Simulation summary

orthorhombic Sc4NS2 in Cmmm was studied in r²SCAN, where its rigidity modulus equals 68.7 GPa, its Young modulus equals 167 GPa, its transverse contraction ratio equals 0.21, its mass density equals 3.44 g/cm³, its bulk modulus under hydrostatic loading equals 96.9 GPa and its universal anisotropic index equals 0.47.

Within r²SCAN, trigonal intermetallic TiNi3Zn2 in P-3m1 is found to have a rigidity modulus of 54.6 GPa, a Young modulus of 148 GPa, a transverse contraction ratio of 0.36, a mass density of 8.14 g/cm³, a bulk modulus under hydrostatic loading of 173 GPa and a universal anisotropic index of 5.3.

FeAlO3 in R-3 was studied in r2SCAN+U, where its rigidity modulus equals 118 GPa, its Young modulus equals 303 GPa, its transverse contraction ratio equals 0.28, its mass density equals 4.63 g/cm³, its bulk modulus under hydrostatic loading equals 233 GPa and its universal anisotropic index equals 0.22.

Within r2SCAN+U, denningite-type CuMnTe4O10 is found to have a rigidity modulus of 29.4 GPa, a Young modulus of 74.8 GPa, a transverse contraction ratio of 0.27, a mass density of 5.32 g/cm³, a bulk modulus under hydrostatic loading of 49.2 GPa and a universal anisotropic index of 1.7.

Within r²SCAN, Y2NiCu3 in Pmm2 is found to have a rigidity modulus of 19.2 GPa, a Young modulus of 53.8 GPa, a transverse contraction ratio of 0.40, a mass density of 6.61 g/cm³, a bulk modulus under hydrostatic loading of 88.6 GPa and a universal anisotropic index of 0.74.

Within r²SCAN, monoclinic La2OSe2 in P2_1/c is found to have a rigidity modulus of 32.5 GPa, a Young modulus of 84.8 GPa, a transverse contraction ratio of 0.31, a mass density of 6.05 g/cm³, a bulk modulus under hydrostatic loading of 72.2 GPa and a universal anisotropic index of 0.31.

monoclinic Cu3Nb(PO4)4 in Pm was studied in r²SCAN, where its rigidity modulus equals 39.7 GPa, its Young modulus equals 92.9 GPa, its transverse contraction ratio equals 0.17, its mass density equals 3.94 g/cm³, its bulk modulus under hydrostatic loading equals 46.6 GPa and its universal anisotropic index equals 1.4.

Within r2SCAN+rVV10, trigonal La2PI2 in P-3m1 is found to have a rigidity modulus of 15.0 GPa, a Young modulus of 38.1 GPa, a transverse contraction ratio of 0.27, a mass density of 5.29 g/cm³, a bulk modulus under hydrostatic loading of 26.3 GPa and a universal anisotropic index of 1.0.

rhombohedral Zn3GaB6PO12 in R3m was studied in r²SCAN, where its rigidity modulus equals 98.5 GPa, its Young modulus equals 253 GPa, its transverse contraction ratio equals 0.29, its mass density equals 4.15 g/cm³, its bulk modulus under hydrostatic loading equals 198 GPa and its universal anisotropic index equals 0.04.

gillespite (BaFeSi4O10) was studied in r2SCAN+U, where its rigidity modulus equals 28.6 GPa, its Young modulus equals 77.4 GPa, its transverse contraction ratio equals 0.36, its mass density equals 3.35 g/cm³, its bulk modulus under hydrostatic loading equals 82.7 GPa and its universal anisotropic index equals 1.0. In experiments on BaFeSi4O10 (P4/ncc), the density is 3.33 g/cm³ (gillespite) and the bulk modulus is 62 GPa (gillespite I (tetragonal), single crystal, isothermal, static compression).

tetragonal FePd5Se (iron palladium selenide) in P4/mmm was studied in r²SCAN, where its rigidity modulus equals 50.0 GPa, its Young modulus equals 135 GPa, its transverse contraction ratio equals 0.35, its mass density equals 10.1 g/cm³, its bulk modulus under hydrostatic loading equals 151 GPa and its universal anisotropic index equals 0.50.

Rh in R-3m was studied in r²SCAN, where its rigidity modulus equals 128 GPa, its Young modulus equals 334 GPa, its transverse contraction ratio equals 0.30, its mass density equals 12.4 g/cm³, its bulk modulus under hydrostatic loading equals 282 GPa and its universal anisotropic index equals 0.32. As measured, Rh (Fm-3m) has a Poisson's ratio of 0.27, a density of 12.41 g/cm³ (wrought metal) and a bulk modulus of 266.5 GPa (300 K). As measured, Rh (fcc, Fm-3m) has a shear modulus of 150 GPa and a Young's modulus of 379 GPa (293 K).

Within r²SCAN, orthorhombic Nb2C (niobium carbide) in Pbcn is found to have a rigidity modulus of 118 GPa, a Young modulus of 306 GPa, a transverse contraction ratio of 0.29, a mass density of 7.80 g/cm³, a bulk modulus under hydrostatic loading of 248 GPa and a universal anisotropic index of 0.08. As measured, Nb2C (hexagonal) has a density of 7.8 g/cm³ (298 K).

Within r²SCAN, Zr5NbRu4 in P4/mmm is found to have a rigidity modulus of 79.0 GPa, a Young modulus of 206 GPa, a transverse contraction ratio of 0.30, a mass density of 8.83 g/cm³, a bulk modulus under hydrostatic loading of 173 GPa and a universal anisotropic index of 0.23.

Cu5AuGa2 in I4/mmm was studied in r²SCAN, where its rigidity modulus equals 37.6 GPa, its Young modulus equals 104 GPa, its transverse contraction ratio equals 0.38, its mass density equals 10.4 g/cm³, its bulk modulus under hydrostatic loading equals 147 GPa and its universal anisotropic index equals 4.5.

Within r²SCAN, Pt7Al2Sn in I4/mmm is found to have a rigidity modulus of 61.2 GPa, a Young modulus of 167 GPa, a transverse contraction ratio of 0.36, a mass density of 15.8 g/cm³, a bulk modulus under hydrostatic loading of 199 GPa and a universal anisotropic index of 0.20.

Within r²SCAN, orthorhombic intermetallic SrPtAu2In in Imm2 is found to have a rigidity modulus of 18.3 GPa, a Young modulus of 51.1 GPa, a transverse contraction ratio of 0.40, a mass density of 11.5 g/cm³, a bulk modulus under hydrostatic loading of 80.3 GPa and a universal anisotropic index of 0.38.

Within r2SCAN+rVV10, Sr6Sn2NS in Fm-3m is found to have a rigidity modulus of 27.3 GPa, a Young modulus of 67.3 GPa, a transverse contraction ratio of 0.23, a mass density of 4.26 g/cm³, a bulk modulus under hydrostatic loading of 42.0 GPa and a universal anisotropic index of 0.10.

tetragonal intermetallic BaPdIn6 in P4/mmm was studied in r²SCAN, where its rigidity modulus equals 24.4 GPa, its Young modulus equals 63.4 GPa, its transverse contraction ratio equals 0.30, its mass density equals 7.28 g/cm³, its bulk modulus under hydrostatic loading equals 52.4 GPa and its universal anisotropic index equals 0.06.

Within r²SCAN, hexagonal LiMg4Ru2H13 (lithium magnesium ruthenium hydride) in P6_3/mmc is found to have a rigidity modulus of 46.3 GPa, a Young modulus of 113 GPa, a transverse contraction ratio of 0.22, a mass density of 3.07 g/cm³, a bulk modulus under hydrostatic loading of 66.5 GPa and a universal anisotropic index of 0.07.

orthorhombic LaRh2P (lanthanum rhodium phosphide) in Cmmm was studied in r²SCAN, where its rigidity modulus equals 61.7 GPa, its Young modulus equals 162 GPa, its transverse contraction ratio equals 0.32, its mass density equals 8.49 g/cm³, its bulk modulus under hydrostatic loading equals 147 GPa and its universal anisotropic index equals 0.17.

trigonal intermetallic Ba2MgSn6 in P-3m1 was studied in r²SCAN, where its rigidity modulus equals 18.9 GPa, its Young modulus equals 49.0 GPa, its transverse contraction ratio equals 0.30, its mass density equals 6.13 g/cm³, its bulk modulus under hydrostatic loading equals 40.3 GPa and its universal anisotropic index equals 0.26.

hexagonal BaMnSi3O9 in P-6c2 was studied in r2SCAN+U, where its rigidity modulus equals 67.7 GPa, its Young modulus equals 173 GPa, its transverse contraction ratio equals 0.28, its mass density equals 3.86 g/cm³, its bulk modulus under hydrostatic loading equals 130 GPa and its universal anisotropic index equals 0.01.

Sn4GeTe5 in R-3m was studied in r2SCAN+rVV10, where its rigidity modulus equals 34.7 GPa, its Young modulus equals 83.9 GPa, its transverse contraction ratio equals 0.21, its mass density equals 6.44 g/cm³, its bulk modulus under hydrostatic loading equals 47.8 GPa and its universal anisotropic index equals 2.1. In experiments on Sn0.8Ge0.2Te (alloy, Fm-3m), the bulk modulus is 36.89 GPa (diamond-anvil synchrotron X-ray diffraction at room temperature).

Within r²SCAN, monoclinic Y2Al2Ge3 (yttrium aluminum germanide) in C2/m is found to have a rigidity modulus of 35.6 GPa, a Young modulus of 92.5 GPa, a transverse contraction ratio of 0.30, a mass density of 5.01 g/cm³, a bulk modulus under hydrostatic loading of 75.1 GPa and a universal anisotropic index of 1.1.

orthorhombic Cs11RbO3 (cesium rubidium oxide) in Pmn2_1 was studied in r2SCAN+rVV10, where its rigidity modulus equals 0.8 GPa, its Young modulus equals 2.2 GPa, its transverse contraction ratio equals 0.35, its mass density equals 2.55 g/cm³, its bulk modulus under hydrostatic loading equals 2.5 GPa and its universal anisotropic index equals 0.43.

Within r2SCAN+U, triclinic Co2GeO3 in P-1 is found to have a rigidity modulus of 36.1 GPa, a Young modulus of 92.9 GPa, a transverse contraction ratio of 0.29, a mass density of 5.29 g/cm³, a bulk modulus under hydrostatic loading of 64.7 GPa and a universal anisotropic index of 1.1.

orthorhombic intermetallic Zr3NbIn2 in Cmmm was studied in r²SCAN, where its rigidity modulus equals 38.3 GPa, its Young modulus equals 103 GPa, its transverse contraction ratio equals 0.34, its mass density equals 7.66 g/cm³, its bulk modulus under hydrostatic loading equals 110 GPa and its universal anisotropic index equals 2.6.

monoclinic Ho7Au2Te2 (holmium gold telluride) in C2/m was studied in r²SCAN, where its rigidity modulus equals 36.2 GPa, its Young modulus equals 91.7 GPa, its transverse contraction ratio equals 0.27, its mass density equals 10 g/cm³, its bulk modulus under hydrostatic loading equals 65.4 GPa and its universal anisotropic index equals 0.10.

orthorhombic BaPdO2 (barium palladium oxide) in Cmcm was studied in r²SCAN, where its rigidity modulus equals 26.9 GPa, its Young modulus equals 72.5 GPa, its transverse contraction ratio equals 0.35, its mass density equals 6.02 g/cm³, its bulk modulus under hydrostatic loading equals 72.3 GPa and its universal anisotropic index equals 1.2.

trigonal ordered Ba0.5Ca0.5AgBi in P-3m1 was studied in r2SCAN+rVV10, where its rigidity modulus equals 26.4 GPa, its Young modulus equals 66.1 GPa, its transverse contraction ratio equals 0.25, its mass density equals 7.68 g/cm³, its bulk modulus under hydrostatic loading equals 40.6 GPa and its universal anisotropic index equals 1.2.

Within r2SCAN+rVV10, rhombohedral MgMnTe2 (magnesium manganese telluride) in R3m is found to have a rigidity modulus of 12.4 GPa, a Young modulus of 33.8 GPa, a transverse contraction ratio of 0.36, a mass density of 4.31 g/cm³, a bulk modulus under hydrostatic loading of 40.6 GPa and a universal anisotropic index of 0.90.